Calculated properties

DFT (PBE) run on HfSnO₄ in Pmn2₁ finished: lattice constant a = 3.230 Å, cell length b = 9.696 Å, length of lattice vector c = 4.852 Å, mass density = 7.895 g/cm^3, avg. NN distance r_NN = 2.092 Å
DFT (PBEsol) run on Fe3Co8Pd in P2/m, -2% biaxial strain in the (010) plane finished: lattice constant a = 4.902 Å, cell length b = 3.603 Å, length of lattice vector c = 7.745 Å, mass density = 9.537 g/cm^3, avg. NN distance r_NN = 2.396 Å, shortest bond length from Pd to its first coordination sphere = 2.451 Å
DFT (PBEsol) run on CuMgSe₂ in R3m, -1% uniaxial deformation along [0001] finished: lattice constant a = 3.999 Å, length of lattice vector c = 19.72 Å, mass density = 4.483 g/cm^3, avg. NN distance r_NN = 2.418 Å, shortest bond length from Cu to its first coordination sphere = 2.384 Å, longest Cu–X distance (X = first-shell neighbor) = 2.393 Å
DFT (PBE) run on ordered Hf₀.₅Zr₀.₅NbO₄ in P2/m, +1.6% uniaxial deformation along [001] finished: lattice constant a = 6.136 Å, cell length b = 3.549 Å, length of lattice vector c = 6.293 Å, mass density = 7.495 g/cm^3, avg. NN distance r_NN = 2.173 Å, shortest bond length from Nb to its first coordination sphere = 2.161 Å
DFT (PBE) run on Ba2HfO4 in I4/mmm, at 12 GPa finished: lattice constant a = 4.078 Å, length of lattice vector c = 13.19 Å, mass density = 7.827 g/cm^3, avg. NN distance r_NN = 2.200 Å, longest Ba–X distance (X = first-shell neighbor) = 2.886 Å, (V − V_0)/V_0 = -8.412 %
DFT (PBE) run on LuFeB₃P in Pbam finished: lattice constant a = 6.046 Å, cell length b = 11.90 Å, length of lattice vector c = 3.505 Å
DFT (PBEsol) run on WPO₅ in Pnma, +1% equibiaxial strain in (001) finished: lattice constant a = 11.34 Å, cell length b = 5.377 Å, length of lattice vector c = 6.563 Å, mass density = 4.893 g/cm^3, avg. NN distance r_NN = 1.627 Å, shortest bond length from W to its first coordination sphere = 1.863 Å; vs measured: WPO5 (Pnma): a = 11.188, b = 5.228, c = 6.558 Å (single crystal, single-crystal X-ray diffraction at room temperature, on the paper's own axes)
DFT (PBE) run on WMoGeSi3 in Amm2, -2.25% uniaxial strain along [001] finished: lattice constant a = 4.622 Å, cell length b = 4.618 Å, length of lattice vector c = 7.789 Å, mass density = 8.723 g/cm^3, avg. NN distance r_NN = 2.576 Å, shortest bond length from W to its first coordination sphere = 2.591 Å
DFT (PBEsol) run on perovskite LaScO₃, -2% equibiaxial strain in (001) finished: lattice constant a = 5.658 Å, cell length b = 7.886 Å, length of lattice vector c = 5.737 Å, mass density = 6.017 g/cm^3, avg. NN distance r_NN = 2.132 Å, shortest bond length from Sc to its first coordination sphere = 2.066 Å; vs measured: LaScO3 (Pnma): a = 5.791, b = 8.095, c = 5.68 Å (diffraction, on the paper's own axes); unstrained LaScO3 (perovskite, Pnma): density = 5.786 g/cm³ (from unit-cell volume)
DFT (PBE) run on Nb₂Ni₃Si Laves phase finished: lattice constant a = 4.864 Å, length of lattice vector c = 7.694 Å
PBE+D3(BJ) run on Ti₂Pt₃Se₁₀ in P-3m1, -1% equibiaxial strain in (11-20) finished: lattice constant a = 3.652 Å, length of lattice vector c = 26.11 Å, mass density = 8.034 g/cm^3, avg. NN distance r_NN = 2.525 Å, shortest bond length from Ti to its first coordination sphere = 2.566 Å, longest Ti–X distance (X = first-shell neighbor) = 2.594 Å
DFT (PBE) run on B2 CeMg in Pm-3m finished: lattice constant a = 3.847 Å, mass density = 4.794 g/cm^3, avg. NN distance r_NN = 3.332 Å; vs measured: a = 3.91 Å (CsCl type, 298 K)
DFT (PBE) run on CsKTeCl₆ in F-43m, +1.5% equibiaxial strain in (111) finished: lattice constant a = 10.63 Å, mass density = 2.834 g/cm^3, avg. NN distance r_NN = 2.815 Å, shortest bond length from Cs to its first coordination sphere = 3.724 Å, longest Cs–X distance (X = first-shell neighbor) = 3.791 Å, (111) out-of-plane strain = -1.062 %
DFT (PBE) run on Ga3Al in P4/mmm finished: lattice constant a = 2.993 Å, length of lattice vector c = 8.121 Å, mass density = 5.391 g/cm^3, avg. NN distance r_NN = 2.902 Å
DFT-LDA run on delta-MoN in P63mc, -2% biaxial strain in the (0001) plane finished: lattice constant a = 5.547 Å, length of lattice vector c = 5.669 Å, mass density = 9.669 g/cm^3, avg. NN distance r_NN = 2.118 Å, shortest bond length from Mo to its first coordination sphere = 2.106 Å, longest Mo–X distance (X = first-shell neighbor) = 2.173 Å; vs measured: unstrained MoN (hexagonal, N superlattice, P63mc): a = 5.725, c = 5.608 Å; unstrained MoN (phase not stated): density = 9.18 g/cm³
DFT (PBEsol) run on ordered Sc₀.₂₅In₀.₂₅Al₀.₅N in I-4, -1% equibiaxial strain in (001) finished: lattice constant a = 4.640 Å, length of lattice vector c = 9.199 Å, mass density = 4.523 g/cm^3, avg. NN distance r_NN = 1.954 Å, shortest bond length from In to its first coordination sphere = 2.154 Å, longest In–X distance (X = first-shell neighbor) = 2.154 Å
DFT (PBEsol) run on TaCo₃ in R-3m finished: lattice constant a = 5.090 Å, length of lattice vector c = 18.50 Å, mass density = 12.88 g/cm^3, avg. NN distance r_NN = 2.457 Å, shortest bond length from Ta to its first coordination sphere = 2.538 Å, longest Ta–X distance (X = first-shell neighbor) = 2.582 Å; vs measured: a = 5.186, c = 18.87 Å (diffraction); TaCo3 (α, Cu3Au type, Pm-3m): density = 12.25 g/cm³ (X-ray density, metastable phase, X-ray diffraction)
DFT (PBEsol) run on ordered Si₀.₅Ge₀.₅ in R3m finished: lattice constant a = 3.922 Å, length of lattice vector c = 47.97 Å, mass density = 3.925 g/cm^3, avg. NN distance r_NN = 2.384 Å
DFT (PBEsol) run on LiNbO3 in Pna21, -1.2% biaxial strain in the (001) plane finished: lattice constant a = 5.316 Å, cell length b = 5.077 Å, length of lattice vector c = 7.656 Å, mass density = 4.752 g/cm^3, avg. NN distance r_NN = 1.906 Å, shortest bond length from Li to its first coordination sphere = 1.968 Å; vs measured: unstrained LiNbO3 (R3c): density = 4.63 g/cm³ (single crystal)
DFT (PBEsol) run on MnFe2Ni3 in P4/mmm, -1% biaxial strain in the (001) plane finished: lattice constant a = 2.428 Å, length of lattice vector c = 10.80 Å, mass density = 8.940 g/cm^3, avg. NN distance r_NN = 2.428 Å, shortest bond length from Fe to its first coordination sphere = 2.428 Å, longest Fe–X distance (X = first-shell neighbor) = 2.507 Å
PBE+D3(BJ) run on Br₂Cl₃F₃ in Cm finished: lattice constant a = 8.675 Å, length of lattice vector c = 6.490 Å, mass density = 2.878 g/cm^3, avg. NN distance r_NN = 2.087 Å, lattice angle β of the conventional cell = 92.48 deg, shortest bond length from Br to its first coordination sphere = 1.854 Å
DFT (PBEsol) run on K₃TaNb₂O₉ in P4mm, +2% uniaxial deformation along [110] finished: lattice constant a = 4.004 Å, length of lattice vector c = 12.02 Å, mass density = 5.413 g/cm^3, avg. NN distance r_NN = 2.122 Å, shortest bond length from Nb to its first coordination sphere = 1.900 Å, longest Nb–X distance (X = first-shell neighbor) = 2.104 Å
DFT (PBE) run on NaNbO₃ in R3c, +0.75% uniaxial deformation along [0001] finished: lattice constant a = 5.531 Å, length of lattice vector c = 14.00 Å, mass density = 4.402 g/cm^3, avg. NN distance r_NN = 2.000 Å, shortest bond length from O to its first coordination sphere = 1.889 Å, longest O–X distance (X = first-shell neighbor) = 1.889 Å; vs measured: unstrained NaNbO3 (R3c): a = 5.481, c = 13.685 Å (12 K, neutron powder diffraction); unstrained NaNbO3 (lueshite, Pbcm): density = 4.44 g/cm³
PBE+U run on Bi₂Ni₄O₉ in P2₁ finished: lattice constant a = 5.957 Å, cell length b = 8.367 Å, length of lattice vector c = 7.772 Å, lattice angle β of the conventional cell = 92.50 deg
DFT (PBEsol) run on IrAl₂ in P4/mmm, +0.5% uniaxial deformation along [110] finished: lattice constant a = 4.262 Å, length of lattice vector c = 2.795 Å, mass density = 8.051 g/cm^3, avg. NN distance r_NN = 2.548 Å, shortest bond length from Al to its first coordination sphere = 2.548 Å, longest Al–X distance (X = first-shell neighbor) = 3.026 Å
DFT (PBE) run on W₂Mo₈Ru₄Co in P4₂/mnm finished: lattice constant a = 9.546 Å, length of lattice vector c = 4.940 Å
PBE+D3(BJ) run on MoSSe in P-6m2 finished: lattice constant a = 3.209 Å, length of lattice vector c = 12.39 Å, mass density = 6.223 g/cm^3, avg. NN distance r_NN = 2.463 Å, shortest bond length from Mo to its first coordination sphere = 2.414 Å, longest Mo–X distance (X = first-shell neighbor) = 2.513 Å
DFT (r2SCAN) run on KSrWNbO₆ in F-43m finished: lattice constant a = 7.977 Å, mass density = 6.535 g/cm^3, avg. NN distance r_NN = 2.145 Å
DFT (PBE) run on Ti6AlSiC4 in P-6m2, +3% biaxial strain in the (0001) plane finished: lattice constant a = 3.170 Å, length of lattice vector c = 17.90 Å, mass density = 4.161 g/cm^3, avg. NN distance r_NN = 2.250 Å, shortest bond length from Al to its first coordination sphere = 2.911 Å, longest Al–X distance (X = first-shell neighbor) = 3.170 Å; vs measured: unstrained Ti3Si0.5Al0.5C2 (alloy, P63/mmc): density = 4.35 g/cm³ (polycrystal, 298 K)
DFT (PBE) run on GeBiGaSe₄ in I-4m2, at a pressure of 3 GPa finished: lattice constant a = 5.621 Å, length of lattice vector c = 10.68 Å, mass density = 6.570 g/cm^3, avg. NN distance r_NN = 2.700 Å, shortest bond length from Ga to its first coordination sphere = 2.557 Å, longest Ga–X distance (X = first-shell neighbor) = 2.817 Å
DFT (PBE) run on hexagonal CsMgCl₃ in P6₃/mmc, +1% equibiaxial strain in (0001) finished: lattice constant a = 7.522 Å, length of lattice vector c = 6.250 Å, mass density = 2.859 g/cm^3, avg. NN distance r_NN = 2.769 Å, shortest bond length from Cs to its first coordination sphere = 3.766 Å, longest Cs–X distance (X = first-shell neighbor) = 3.919 Å; vs measured: unstrained CsMgCl3 (hexagonal, CsNiCl3 type, P63/mmc): a = 7.269, c = 6.187 Å (single crystal, X-ray diffraction), density = 3.07 g/cm³ (single crystal, directly measured density)
DFT (PBE) run on IrPtSi₂ in P2₁/m finished: lattice constant a = 5.472 Å, cell length b = 3.582 Å, length of lattice vector c = 6.095 Å, mass density = 12.33 g/cm^3, avg. NN distance r_NN = 2.423 Å, lattice angle β of the conventional cell = 90.72 deg